DFT results

With PBE, we obtain for Ta<sub>3</sub>Ge<sub>4</sub>Si<sub>2</sub> (C222, orthorhombic) a N(E) within ~0.2 eV of E<sub>F</sub> of 0.365 states/eV per atom. Calculations on rocksalt carborundum (Fm-3m, cubic) with PBE+D3 yield an E<sub>form</sub> of 0.43 eV/atom. In experiments on SiC (phase not stated), the formation enthalpy is -15 kcal/mol (298 K). Calculations on TiMo (Cmmm, orthorhombic) (+1% strain along [010], no Poisson relaxation) with LDA yield a N(E) within ~0.2 eV of E<sub>F</sub> of 1.091 states/eV per atom, a mean Fermi speed of 4.816 10⁵ m/s, an energy relative to the unstrained structure of 1.075 meV atom⁻¹ and a uniaxial stress (+ tensile, − compressive) of 2.803 GPa. With PBE, we obtain for TaSnC<sub>2</sub> (P6<sub>3</sub>mc, hexagonal) (external pressure of 5 GPa) a volume of 15.2 Å3/atom. With GW (G₀W₀@PBE), we obtain for Zn<sub>2</sub>GeTe<sub>3</sub> (P3m1, trigonal) a calculated E<sub>gap</sub> of 1.33 eV. With MACE-MPA-0 (machine-learned potential), we obtain for Hf<sub>2</sub>Zr<sub>3</sub>O<sub>10</sub> (I4/mmm, tetragonal) (biaxially strained by -1.5% in the (001) plane) an energy relative to the unstrained structure of 9.647 meV atom⁻¹ and a mean in-plane stress σ<sub>∥</sub> (positive = tensile) of -9.417 GPa. With MACE-MPA-0 (machine-learned potential), we obtain for trigonal ordered MgS0.25Se0.25Te0.5 (P3m1) an E<sub>form</sub> of -1.08 eV/atom. With PBEsol, we obtain for MgCu<sub>3</sub>O<sub>4</sub> (Pm, monoclinic) an E<sub>form</sub> of -1.00 eV/atom. Calculations on InGa<sub>7</sub>PAs<sub>7</sub> (Cm, monoclinic) (biaxially strained by +3% in the (001) plane) with PBE yield an energy relative to the unstrained structure of 15.21 meV atom⁻¹ and a mean in-plane stress σ<sub>∥</sub> (positive = tensile) of 3.329 GPa. With PBE, we obtain for Si<sub>3</sub>GeSn<sub>2</sub> (Imm2, orthorhombic) (+3% strain along [010], no Poisson relaxation) a N(E) within ~0.2 eV of E<sub>F</sub> of 0.128 states/eV per atom, an energy relative to the unstrained structure of 7.286 meV atom⁻¹ and a uniaxial stress (+ tensile, − compressive) of 2.891 GPa. Calculations on Sn8S2Se3Te3 (Pmm2) (+2% biaxial strain in the (010) plane, other dimensions held) with PBE yield an energy relative to the unstrained structure of 5.318 meV atom⁻¹ and a mean in-plane stress σ<sub>∥</sub> (positive = tensile) of 1.380 GPa. With r²SCAN, we obtain for lanthanum metal (La) (Im-3m, cubic) (external pressure of 2 GPa) a volume of 35.9 Å3/atom. Experiment gives La (Fm-3m) at ambient pressure a volume of 37.30 Å³/atom (diffraction). With HSE06@PBE, we obtain for MoSeTe (P-6m2, hexagonal) a calculated minimum direct band gap of 1.160 eV. With PET-OMat-S (machine-learned potential), we obtain for Si<sub>4</sub>Ge<sub>3</sub>Sn (Pm, monoclinic) (biaxially strained by -2% in the (001) plane) an energy relative to the unstrained structure of 9.016 meV atom⁻¹ and a mean in-plane stress σ<sub>∥</sub> (positive = tensile) of -3.159 GPa. Calculations on TiOsTe (F-43m, cubic) with r²SCAN yield a volume of 19.1 Å3/atom. Calculations on TiNi<sub>3</sub>GeSi<sub>3</sub> (Pm, monoclinic) (+4.5% (001) biaxial strain, out-of-plane dimension fixed) with PET-OMat-S (machine-learned potential) (remark: doubtful: it relaxed to a cell whose proportions differ from the given one's by over 8%) yield an energy relative to the unstrained structure of 44.35 meV atom⁻¹ and a mean in-plane stress σ<sub>∥</sub> (positive = tensile) of 10.36 GPa. Calculations on CsAsBr<sub>4</sub> (Cmmm, orthorhombic) with r²SCAN yield a ρ<sub>calc</sub> of 3.585 g/cm^3, a mean nearest-neighbour distance of 2.790 Å, a cell parameter a of 10.88 Å, a b-axis lattice constant of 10.98 Å, a unit cell dimension c of 4.091 Å and a first-shell ⟨d⟩ at the Br site of 2.684 Å. With PBE, we obtain for Bi<sub>2</sub>RuAlO<sub>6</sub> (P4/mmm, tetragonal) an E<sub>form</sub> of -1.35 eV/atom. With PBEsol, we obtain for Ti<sub>2</sub>GeO<sub>6</sub> (C222, orthorhombic) an E<sub>form</sub> of -2.57 eV/atom. With PET-MAD-S 1.6 (machine-learned potential), we obtain for HfNb<sub>2</sub>CN<sub>2</sub> (Imm2, orthorhombic) (uniaxial strain ε = -2.4% along [010]) a volume of 11.2 Å3/atom. Calculations on MnCr<sub>2</sub>Se<sub>4</sub> (C2/m, monoclinic) (in the unit cell of MnCr<sub>2</sub>S<sub>4</sub>) with PBEsol yield a N(E) within ~0.2 eV of E<sub>F</sub> of 0.832 states/eV per atom, a DOS spin polarization near E<sub>F</sub> of -27.76 % and a highest spin magnetic moment among all atomic sites of 2.346 μB. Calculations on In<sub>2</sub>GaSb<sub>2</sub>As (P3m1, trigonal) with SevenNet-0 (machine-learned potential) yield a lowest zone-center optical phonon frequency (negative if imaginary) of 36.95 cm⁻¹. With r²SCAN, we obtain for NbWO<sub>5</sub> (I4mm, tetragonal) a N(E) within ~0.2 eV of E<sub>F</sub> of 0.272 states/eV per atom. With MACE-MPA-0 (machine-learned potential), we obtain for Ba2TiSnO6 (P4/mmm) (+2% biaxial strain in the (001) plane) a volume of 14.2 Å3/atom. With LDA, we obtain for ZrSiC2 (P3m1) (remark: doubtful: the gap is so narrow that the bands may be crossed or inverted) a calculated E<sub>gap</sub> of 0.14 eV. Calculations on Ti<sub>2</sub>SnCN<sub>2</sub> (P3m1, trigonal) with PBEsol yield an E<sub>form</sub> of -0.73 eV/atom. With PBE, we obtain for Pt<sub>3</sub>NiGe<sub>2</sub>Si<sub>2</sub> (Pm, monoclinic) (biaxially strained by +2.4% in the (001) plane) a volume of 15.7 Å3/atom. Calculations on Pb<sub>2</sub>HgGa<sub>2</sub>O<sub>6</sub> (R-3m, rhombohedral) with PBE yield a calculated E<sub>gap</sub> of 1.51 eV. With WC, we obtain for WMoN (P2/m) a N(E) within ~0.2 eV of E<sub>F</sub> of 0.549 states/eV per atom. With PBEsol, we obtain for BaZrPCl (R3m, rhombohedral) a volume of 24.4 Å3/atom. With PET-OMat-S (machine-learned potential), we obtain for PtPdSnSi (Pmc2<sub>1</sub>, orthorhombic) (biaxially strained by -0.5% in the (010) plane) a volume of 17.9 Å3/atom. With PBE, we obtain for rutile (titanium(IV) oxide) (biaxially strained by -0.75% in the (100) plane) a unit cell dimension c of 2.942 Å, a ρ<sub>calc</sub> of 4.175 g/cm^3, a mean nearest-neighbour distance of 1.951 Å, a smallest first-neighbour distance of oxygen of 1.951 Å, a maximum first-shell O–neighbour separation r<sub>max</sub> of 2.004 Å and an ε<sub>zz</sub> (z normal to the (100) plane) of 0.922 %. In experiments on unstrained TiO2 (rutile, P42/mnm), a = 4.58, c = 2.95 Å and the density is 4.26 g/cm³ (specific gravity).